{"compound": "TlNbO4", "space_group": "P2/c", "method": "r²SCAN", "ρ_calc [g/cm^3]": 7.79, "formation energy with respect to competing phases [meV per atom]": -28, "energy of cohesion [eV per atom]": 5.35}
{"compound": "Sn2IrMgLa", "space_group": "P4/nmm", "system": "(001) facet", "method": "learned potential, on a structure that it relaxed and DFT didn't", "C adsorption energy from a machine-learned potential (structure relaxed with the same potential) [eV]": 2.62, "E_ads(CH3) from MLIP relaxation [eV]": 0.52, "carbon adsorption energy minus CH3 adsorption energy, relaxed and evaluated with a machine-learning interatomic potential [eV]": 2.10}
{"compound": "trilithium nitride", "space_group": "Pm-3m", "method": "r²SCAN+rVV10", "total magnetic moment per atom [μB/atom]": 0.00}
{"compound": "TiN: the TiN(001) surface with 1 Cl and 2 H added, and 1 N removed, structure 73d6cc", "method": "r²SCAN", "energy difference ΔE with respect to the starting configuration [eV]": -3.52}
{"compound": "K2SiF6:Mn4+ (P = 6 GPa)", "method": "Our DFT code and PySCF (periodic CASCI)", "E_abs(⁴A_2 → ⁴T_2) [eV]": 2.570, "Stokes shift (4T2) [eV]": 0.407, "emission energy [eV]": 1.813}
{"compound": "ZrCuGeTe3", "space_group": "R3m", "method": "r²SCAN+rVV10", "E_form [eV per atom]": -0.39}
{"compound": "DyRbO2", "space_group": "R-3m", "method": "HSE", "remark": "4f levels left out", "calculated minimum direct band gap [eV]": 5.23}
{"compound": "SrCa2SnO", "space_group": "P4/mmm", "system": "(110) surface", "method": "r²SCAN", "surface formation energy [J m-2]": 0.77}
{"compound": "UOF4", "space_group": "R3m", "experimental value": "volume 15.56 Å³/atom (diffraction)", "method": "r²SCAN+rVV10", "volume [Å³ per atom]": 15.8}
{"compound": "ScCs3ICl5", "space_group": "C2/c", "method": "r²SCAN+rVV10", "calculated energy band gap [eV]": 3.40}
{"compound": "TlYO2Br2", "space_group": "P21/m", "system": "(001) surface", "method": "r²SCAN+rVV10", "VBM depth below vacuum (semi-local functional) [eV]": 7.65, "CBM depth below vacuum (semi-local functional) [eV]": 5.84}
{"compound": "calcium-ferrite-type CaGa2O4", "space_group": "Pnma", "experimental value": "CaGa2O4 (P21/c): volume 13.29 Å³/atom (diffraction)", "method": "r²SCAN", "volume [Å³ per atom]": 10.3}
{"compound": "Ir3Pa2Sr", "space_group": "Cmcm", "method": "r²SCAN", "ρ_calc [g/cm^3]": 13.55, "energy of cohesion [eV per atom]": 6.76, "DOS at the Fermi level [per eV per atom]": 0.729}
{"compound": "americium(II) oxide", "space_group": "Fm-3m", "method": "r²SCAN", "E_form [eV per atom]": -2.79}
{"compound": "Li2SnS3", "space_group": "C2/m", "experimental value": "Li2SnS3 (C2/c): band gap 2.38 eV", "method": "HSE", "calculated minimum direct band gap [eV]": 2.54}
{"compound": "layer of Ga17In19N36 10 nm thick containing cadmium impurities", "method": "HSE06 multiphonon and radiative capture coefficients in Shockley-Read-Hall statistics", "log₁₀ of the Shockley-Read-Hall (SRH) carrier lifetime [s]": -4.58}
{"compound": "NdRhCuGe2", "space_group": "Cmme", "method": "r²SCAN", "volume [Å³ per atom]": 17.8}
{"compound": "KInCl2", "space_group": "Cmcm", "method": "r²SCAN+rVV10", "E_form [eV per atom]": -1.62}
{"compound": "Si: silicon with 1 C and 1 Si added, in charge state +2, structure 22f941", "method": "Our DFT code (PBEsol)", "energy difference ΔE with respect to the starting configuration [eV]": -0.17}
{"compound": "HfIrSn", "space_group": "P-62m", "system": "compare: structure", "method": "DFT-LDA", "LDA equilibrium volume [Å³ per atom]": 18.22, "E_form calculated within the LDA [eV per atom]": -0.713}
{"compound": "Ti3As2S6", "space_group": "R-3m", "method": "r²SCAN", "volume [Å³ per atom]": 21.3}
{"compound": "Be4P6N12S", "space_group": "P1", "method": "r²SCAN", "total magnetic moment per atom [μB/atom]": 0.00}
{"compound": "frankdicksonite (barium difluoride)", "experimental value": "shear modulus 25 GPa (cubic, polycrystal, 293 K), Young's modulus 65.4 GPa (298 K, Hill average of single-crystal elastic constants)", "method": "r²SCAN", "shear modulus [GPa]": 26, "Young's modulus E [GPa]": 67}
{"compound": "CaZrS3", "space_group": "R-3", "method": "r²SCAN", "volume [Å³ per atom]": 24.0}